Simulation summary

Crystal  Space group  System  experimental value  Functional  Remark  Result
Al$_{2}$CoRu  P4/mmm  under uniaxial strain of +2% in the [110] direction, other dimensions fixed  -  DFT-PBEsol  -  density of states within about 0.2 eV of the Fermi level 0.616 states/eV per atom; mean Fermi velocity 3.933 10⁵ m/s; energy relative to the unstrained cell 4.790 meV/atom; uniaxial stress, positive in tension 6.218 GPa
MnCoLuSi$_{2}$  I$\bar{4}$m2  -  -  SevenNet-0 (machine-learned potential)  -  volume 14.8 Å³/atom
ZrTi2N3  P-3m1  +1.5% uniaxial strain along [0001]  -  PET-OMAD-S (machine-learned potential)  -  volume 10.2 Å³/atom
FeCu  P$\bar{6}$m2  -  -  MACE-MPA-0 (machine-learned potential)  -  volume 11.9 Å³/atom
CsNbF6  R-3  -1.5% uniaxial strain along [0001]  -  MACE-MPA-0 (machine-learned potential)  doubtful  energy relative to the unstrained cell 0.435 meV/atom; uniaxial stress, positive in tension -0.440 GPa
NiCoGeSi  Pmm2  +2.4% uniaxial deformation along [001]  -  SCAN  -  density of states within about 0.2 eV of the Fermi level 0.486 states/eV per atom; mean Fermi velocity 3.247 10⁵ m/s; energy relative to the unstrained cell 5.605 meV/atom; uniaxial stress, positive in tension 5.996 GPa
PtTiSe$_{4}$  P$\bar{3}$m1  -  -  DFT (LDA)  doubtful: it includes the strain energy of another functional's geometry  formation energy -0.75 eV/atom
Co$_{7}$V$_{4}$Ge$_{6}$  Im$\bar{3}$m  -  -  DFT-r2SCAN  -  net magnetic moment 0.66 μB/atom
cesium sulfide  P4$_{2}$/mnm  -  -  LDA+SOC  -  hole mass (harmonic mean over directions) 1.526 m_e
Nd3NiGe2  Pnma  -  -  DFT-PBE  -  volume 24.7 Å³/atom
cubic perovskite lead metastannate  -  -  -  PET-OMAD-S (machine-learned potential)  -  shear modulus (Hill average) 80.78 GPa; Young's modulus (Hill average) 206.7 GPa; elastic constant C11 282.9 GPa; elastic constant C12 92.46 GPa; elastic constant C44 72.38 GPa; Poisson's ratio (Hill average) 0.279
Bi$_{3}$SbTe$_{6}$  R3m  +1% (001) biaxial strain  -  PBE+D3(BJ)  -  volume 33.4 Å³/atom
MoTaTi$_{2}$Si$_{4}$  Pmm2  +0.75% (001) biaxial strain  -  DFT (LDA)  -  density of states within about 0.2 eV of the Fermi level 0.486 states/eV per atom
Sn$_{3}$Ge$_{4}$Te$_{7}$  C2/m  -  -  PET-MAD-S 1.6 (machine-learned potential)  without LO-TO splitting  highest zone-center phonon frequency 143 cm-1
cubic strontium titanate  Pm$\bar{3}$m  +1.5% uniaxial deformation along [111]  unstrained SrTiO3 (perovskite, Pm-3m): band gap 3.25 eV (indirect)  DFT-PBEsol  -  calculated band gap 1.80 eV
tetradymite-type Sb$_{2}$SeTe$_{2}$  -  +3% (0001) biaxial strain  -  PBE+D3(BJ)  -  lowest optical phonon at the zone centre (negative if imaginary) 48.63 cm⁻¹
cubic SRO  Pm$\bar{3}$m  -  SrRuO3 (orthorhombic, Pnma): density 6.484 g/cm³  DFT-PBEsol  -  lattice constant a 3.911 Å; density 6.569 g/cm³; mean distance to the nearest neighbour 2.118 Å
Li2SeO4  Cmcm  -  -  DFT-PBEsol  without LO-TO splitting  highest zone-center phonon frequency 878 cm-1
HfSiO4  F-43m  -  -  DFT-PBEsol  doubtful  hole mass (harmonic mean over directions) 1.957 m_e
SnGe9  Imm2  -3% biaxial strain in the (100) plane  Ge0.9Sn0.1 (alloy, Fd-3m): smallest direct gap 0.53 eV (film, 59 nm, 82 K, photovoltage spectroscopy)  DFT-PBE  -  calculated band gap 0.00 eV
CdZnSeTe  P3m1  -  -  DFT-PBEsol  -  density 5.681 g/cm³; mean distance to the nearest neighbour 2.540 Å; lattice constant a 4.292 Å; lattice constant c 7.040 Å; mean distance from the Zn site to its 4 nearest neighbours 2.584 Å
MnSnS2  C2/m  -  -  TPSS  -  net magnetic moment 0.00 μB/atom
AuPtFe$_{6}$  P4/mmm  under uniaxial strain of +1.5% in the [110] direction, other dimensions fixed  -  DFT-PBEsol  -  density of states within about 0.2 eV of the Fermi level 1.005 states/eV per atom; spin polarisation near the Fermi level -63.66 %; largest spin moment on one atom 2.675 μB; energy relative to the unstrained cell 2.703 meV/atom; uniaxial stress, positive in tension 4.468 GPa
Sb2Ba2CuO6  I4/mmm  -  -  MACE-MPA-0 (machine-learned potential)  without LO-TO splitting  highest zone-center phonon frequency 692 cm-1